First-principles data

## monoclinic K<sub>2</sub>Y<sub>2</sub>HfSe<sub>6</sub> [C2/m, No. 12]
hybrid DFT (HSE06) results
calculated band gap: 2.37 eV

## rhombohedral CsCo<sub>2</sub>SbBr<sub>8</sub> [R-3, No. 148]
r2SCAN+U+rVV10 results
calculated band gap: 2.49 eV

## ScTiCo [P4/nmm]
DFT (r2SCAN) results
calculated band gap: 0.00 eV

## tetragonal Sr<sub>2</sub>PdH<sub>6</sub> [I4/mmm, No. 139]
hybrid DFT (HSE06) results
calculated band gap: 0.00 eV

## monoclinic Tl<sub>2</sub>ScPuS<sub>4</sub> [P2/m, No. 10]
hybrid DFT (HSE06) results
calculated band gap: 1.73 eV

## monoclinic La<sub>4</sub>IrPTe<sub>2</sub> [P2/m, No. 10]
r2SCAN+rVV10 results
calculated band gap: 0.00 eV

## cubic K<sub>2</sub>PtH<sub>6</sub> [Fm-3m, No. 225]
hybrid DFT (HSE06) results
calculated band gap: 5.04 eV

## monoclinic C<sub>13</sub>H<sub>8</sub>F<sub>2</sub>O [C2/c, No. 15]
hybrid DFT (HSE06) results
calculated band gap: 4.05 eV

## rhombohedral CrS<sub>2</sub> [R3m, No. 160]
r2SCAN+rVV10 results
calculated band gap: 0.68 eV

## tetragonal Pd<sub>4</sub>CuSb<sub>2</sub> [P4/mmm, No. 123]
DFT (r2SCAN) results
calculated band gap: 0.00 eV

## C21H14N2OS [P-1]
hybrid DFT (HSE06) results
calculated band gap: 3.59 eV

## monoclinic CsLuFeSe<sub>3</sub> [P2<sub>1</sub>/m, No. 11]
r2SCAN+rVV10 results
calculated band gap: 0.36 eV

## Sr2GeSbAs [P21/m]
r2SCAN+rVV10 results
calculated band gap: 0.00 eV

## monoclinic Rb<sub>2</sub>NaMnO<sub>4</sub> [P2<sub>1</sub>/m, No. 11]
hybrid DFT (HSE06) results
calculated band gap: 3.63 eV

## trigonal RbNiAsCl<sub>6</sub> [P312, No. 149]
hybrid DFT (HSE06) results
calculated band gap: 3.79 eV

## Ca2Ti3O8 [C2/m]
GW (G0W0@r2SCAN) results
calculated band gap: 4.89 eV

## triclinic C<sub>10</sub>H<sub>10</sub>FNO<sub>3</sub>S [P-1, No. 2]
hybrid DFT (HSE06) results
calculated band gap: 2.85 eV

## orthorhombic Sc<sub>5</sub>HfAl<sub>2</sub> [Pbam, No. 55]
DFT (r2SCAN) results
calculated band gap: 0.00 eV

## monoclinic BiNbO<sub>4</sub> [C2, No. 5]
DFT (r2SCAN) results
calculated band gap: 2.91 eV
experimental value: BiNbO4 (phase not stated): band gap 3.5 eV

## cubic CsMn(CN)<sub>3</sub> [Fm-3m, No. 225]
hybrid DFT (HSE06) results
calculated band gap: 1.53 eV

## monoclinic Tl<sub>3</sub>La<sub>2</sub>HoS<sub>6</sub> [C2/m, No. 12]
hybrid DFT (HSE06) results
remark: 4f levels left out
calculated band gap: 2.31 eV

## orthorhombic BaLa<sub>2</sub>Ti<sub>3</sub>O<sub>10</sub> [Cmcm, No. 63]
DFT (r2SCAN) results
calculated band gap: 2.53 eV
experimental value: BaLa2Ti3O10 (C222): band gap 3.33 eV (powder, diffuse reflectance)

## BaAg3Sn [Imma]
DFT (r2SCAN) results
calculated band gap: 0.00 eV

## trigonal Ag<sub>2</sub>HfF<sub>8</sub> [P-3m1, No. 164]
hybrid DFT (HSE06) results
calculated band gap: 2.75 eV